Simulation summary

Within DFT-HSE06, In2Ga2As3Sb [P3m1] (-0.5% biaxial strain in the (0001) plane) is found to have a calculated band gap of 0.00 eV. Experiment gives ZrSe2 (P-3m1) a band gap of 1.18 eV. Within DFT-r2SCAN, ZrSe₂ [Pbca] is found to have a calculated band gap of 0.95 eV. Within DD-r2SCANH, ordered GaSe₀.₅S₁.₅ [P1] is found to have a calculated band gap of 2.33 eV. Ag5BrI4 [I4/mmm] (on the lattice of Na5BrI4) was studied in mBEEF, where its calculated band gap equals 1.59 eV. Experimentally, unstrained TiSi2 (face-centred orthorhombic, Fddd) has a band gap of 0 eV (a metal, no gap). C54-TiSi₂ (-1.2% equibiaxial strain in (001)) was studied in DFT-HSE06, where its calculated band gap equals 0.00 eV. Within HSE06+D3(BJ), Ga6Se5S [P3m1] is found to have a calculated band gap of 1.76 eV. Cu₂Rb₂SSe [Amm2] was studied in HISS, where its calculated band gap equals 3.06 eV. Within GW (G0W0 from r2SCAN), AsF₄ [P1] (at a pressure of 1.5 GPa) is found to have a calculated band gap of 8.30 eV. PtTa₅ [P2/m] was studied in DFT-PBEsol, where its calculated band gap equals 0.00 eV. Within evGW@r2SCAN, Rb4Br3I [Cmmm] is found to have a calculated band gap of 7.22 eV. ordered Ga₀.₅Al₀.₅As [P3m1] (+1% equibiaxial strain in (0001)) was studied in DFT-HSE06, where its calculated band gap equals 1.46 eV. Experimentally, unstrained CuSiO3 (dehydrated dioptase, R-3) has a band gap of 3.52 eV (powder, 300 K, UV-VIS reflectance). CuSiO₃ [Pmma] (under uniaxial strain of +3% in the [010] direction) was studied in HSE06+D3(BJ) (remark: not the ground state), where its calculated band gap equals 3.86 eV.